| compound | symmetry | case | theory | remark | result | measured |
|---|---|---|---|---|---|---|
| VTi3Si4 | Pm | - | DFT (PBE) | - | theoretical density 4.399 g/cm³; mean nearest-neighbour (NN) spacing 2.468 Å; cell length a 4.959 Å; unit cell dimension b 3.639 Å; lattice parameter c 6.420 Å; lattice angle β of the conventional cell 90.67 ° | - |
| trigonal ScAl4GaN6 | No. 156 | - | DFT (LDA) | - | theoretical density 3.863 g/cm³; mean nearest-neighbour (NN) spacing 1.902 Å; cell length a 3.157 Å; lattice parameter c 15.27 Å; average distance from the Sc site to its 4 nearest neighbors 2.020 Å | - |
| Hf2ZrSiO8 | I-4m2 | - | DFT (PBEsol) | - | theoretical density 7.016 g/cm³; mean nearest-neighbour (NN) spacing 1.841 Å; cell length a 6.692 Å; lattice parameter c 6.388 Å; average distance from the Zr site to its 4 nearest neighbors 1.926 Å | - |
| InPbAsI2 | P-6m2 | - | rVV10 | - | theoretical density 5.114 g/cm³; mean nearest-neighbour (NN) spacing 3.015 Å; cell length a 4.449 Å; lattice parameter c 12.32 Å; average distance from the In site to its 3 nearest neighbors 2.569 Å | - |
| monoclinic InAl2Sb3 | No. 8 | Cm order with 44% unlike pairs | DFT (PBE) | - | theoretical density 4.595 g/cm³; mean nearest-neighbour (NN) spacing 2.719 Å; cell length a 23.34 Å; unit cell dimension b 4.507 Å; lattice parameter c 7.780 Å; lattice angle β of the conventional cell 109.4 ° | - |
| rhombohedral SrCa | No. 166 | - | DFT (PBEsol) | - | theoretical density 2.304 g/cm³; mean nearest-neighbour (NN) spacing 4.019 Å; cell length a 4.026 Å; lattice parameter c 19.67 Å; shortest Ca nearest-neighbor distance 4.019 Å | - |
| Zn3PBi | Pmmm | at 16 GPa | DFT (PBEsol) | - | theoretical density 8.386 g/cm³; mean nearest-neighbour (NN) spacing 2.369 Å; average distance from the Bi site to its 6 nearest neighbors 2.840 Å | - |
| W2SeTe3 | Imm2 | - | rev-vdW-DF2 | - | theoretical density 9.424 g/cm³; mean nearest-neighbour (NN) spacing 2.674 Å; cell length a 3.475 Å; unit cell dimension b 28.01 Å; lattice parameter c 6.007 Å; average distance from the W site to its 6 nearest neighbors 2.690 Å | - |
| cubic potassium tantalate | - | - | DFT (PBEsol) | - | theoretical density 7.006 g/cm³; mean nearest-neighbour (NN) spacing 2.160 Å; cell length a 3.990 Å; average distance from the K site to its 3 nearest neighbors 2.822 Å | density = 6.97 g/cm³ (perovskite), a = 3.989 Å (single crystal) |
| pyrochlore yttrium hafnate | No. 227 | -3% biaxial strain in the (001) plane | DFT (PBEsol) | - | theoretical density 7.983 g/cm³; mean nearest-neighbour (NN) spacing 2.086 Å; shortest bond length from Y to its first coordination sphere 2.220 Å; distance from Y to its farthest first-shell neighbor 2.443 Å; strain along the (001) plane normal 2.089 % | - |
| tetragonal sodium calcium orthosilicate (Na2CaSiO4) | No. 121 | - | DFT (r2SCAN) | - | theoretical density 2.964 g/cm³; mean nearest-neighbour (NN) spacing 1.888 Å; cell length a 5.742 Å; lattice parameter c 6.055 Å; average distance from the Na site to its 4 nearest neighbors 2.215 Å | Na2CaSiO4 (isometric, P213): density = 2.79 g/cm³ |
| tausonite (strontium titanate) | - | -2% uniaxial strain along [001] | DFT (PBEsol) | - | theoretical density 5.208 g/cm³; mean nearest-neighbour (NN) spacing 2.093 Å; shortest bond length from Sr to its first coordination sphere 2.734 Å; distance from Sr to its farthest first-shell neighbor 2.768 Å; avg. transverse strain εT 0.479 % | unstrained SrTiO3 (Pm-3m): density = 5.1 g/cm³ (synthetic, specific gravity) |
| tetragonal magnesium sulfate (MgSO4) | No. 82 | - | DFT (PBEsol) | - | theoretical density 1.922 g/cm³; mean nearest-neighbour (NN) spacing 1.553 Å; cell length a 5.221 Å; lattice parameter c 7.630 Å; average distance from the Mg site to its 4 nearest neighbors 1.933 Å | MgSO4 (Cmcm): density = 2.93 g/cm³ |
| orthorhombic HfZrSi2O8 | No. 25 | - | DFT (PBEsol) | - | theoretical density 5.692 g/cm³; mean nearest-neighbour (NN) spacing 1.861 Å; cell length a 2.993 Å; unit cell dimension b 3.627 Å; lattice parameter c 12.20 Å; average distance from the Si site to its 4 nearest neighbors 1.809 Å | - |
| rhombohedral cesium germanium iodide (CsGeI3) | No. 160 | - | DFT (PBEsol) | - | theoretical density 4.867 g/cm³; mean nearest-neighbour (NN) spacing 3.093 Å; cell length a 8.253 Å; lattice parameter c 10.17 Å; average distance from the I site to its 2 nearest neighbors 2.928 Å | a = 8.358, c = 10.61 Å (293 K, diffraction) |
| monoclinic CrTiRu2O8 | No. 10 | - | DFT (PBEsol) | doubtful | theoretical density 5.945 g/cm³; mean nearest-neighbour (NN) spacing 1.907 Å; cell length a 4.637 Å; unit cell dimension b 2.801 Å; lattice parameter c 9.249 Å; lattice angle β of the conventional cell 91.12 ° | - |
| VMoS4 | P-6m2 | - | PBE+D3(BJ) | - | theoretical density 4.510 g/cm³; mean nearest-neighbour (NN) spacing 2.372 Å; cell length a 3.147 Å; lattice parameter c 11.81 Å; average distance from the V site to its 6 nearest neighbors 2.347 Å | - |
| Hf3GeO8 | Pmmm | - | DFT (PBEsol) | - | theoretical density 9.959 g/cm³; mean nearest-neighbour (NN) spacing 2.123 Å; cell length a 3.510 Å; unit cell dimension b 4.973 Å; lattice parameter c 7.032 Å; average distance from the Ge site to its 8 nearest neighbors 2.104 Å | - |
| trigonal TaWS2Se2 | No. 156 | - | rev-vdW-DF2 | - | theoretical density 8.143 g/cm³; mean nearest-neighbour (NN) spacing 2.490 Å; cell length a 3.310 Å; lattice parameter c 12.61 Å; average distance from the Ta site to its 6 nearest neighbors 2.525 Å | - |
| rhombohedral Ga7As6Sb | No. 160 | - | DFT (PBEsol) | - | theoretical density 5.347 g/cm³; mean nearest-neighbour (NN) spacing 2.460 Å; cell length a 4.052 Å; lattice parameter c 69.42 Å; average distance from the Ga site to its 4 nearest neighbors 2.481 Å | - |
| rhombohedral ZrSn3S7Te | No. 160 | - | DFT (PBE) | - | theoretical density 4.296 g/cm³; mean nearest-neighbour (NN) spacing 2.629 Å; cell length a 7.681 Å; lattice parameter c 18.14 Å; average distance from the Zr site to its 6 nearest neighbors 2.599 Å | - |
| orthorhombic Cd2BeS2Se | No. 44 | - | DFT (PBEsol) | - | theoretical density 4.800 g/cm³; mean nearest-neighbour (NN) spacing 2.263 Å; cell length a 3.916 Å; unit cell dimension b 11.68 Å; lattice parameter c 5.701 Å; average distance from the Be site to its 4 nearest neighbors 2.191 Å | - |
| orthorhombic Ga2PAs | No. 31 | - | DFT (LDA) | - | theoretical density 4.895 g/cm³; mean nearest-neighbour (NN) spacing 2.356 Å; cell length a 3.894 Å; unit cell dimension b 7.789 Å; lattice parameter c 5.488 Å; average distance from the Ga site to its 4 nearest neighbors 2.383 Å | - |
| hexagonal BaCuP | No. 194 | - | DFT (PBEsol) | - | theoretical density 5.708 g/cm³; mean nearest-neighbour (NN) spacing 2.688 Å; cell length a 4.124 Å; lattice parameter c 9.160 Å; average distance from the Ba site to its 12 nearest neighbors 3.303 Å | a = 4.239 Å (X-ray diffraction) |